HfTaN2 (P-6m2, no. 187) by DFT (PBEsol) (remark: doubtful) → average electron speed at the Fermi level 4.967 10⁵ m/s
B2AlP2Sb (P3m1) by PET-OMAD-S (machine-learned potential) (remark: without LO-TO splitting) → highest-frequency Γ mode without LO–TO splitting 706 1/cm
MgCdTe2 (P3m1, no. 156) by DFT (PBEsol) → Hill shear modulus 12.24 GPa, E_VRH 33.22 GPa, C11 56.52 GPa, C12 32.90 GPa, C13 26.75 GPa
face-centered cubic Li by DFT (PBE) → density of electronic states g(E) within roughly 0.2 eV on either side of the Fermi level 0.496 states/eV per atom, average electron speed at the Fermi level 7.975 10⁵ m/s, Hill shear modulus 5.64 GPa, E_VRH 14.90 GPa, C11 16.40 GPa, C12 12.71 GPa; vs expt.: Li (Im-3m): shear modulus = 2.83 GPa (acoustic pulse-echo); Li (phase not stated): Young's modulus = 11.5 GPa (83 K, low reliability)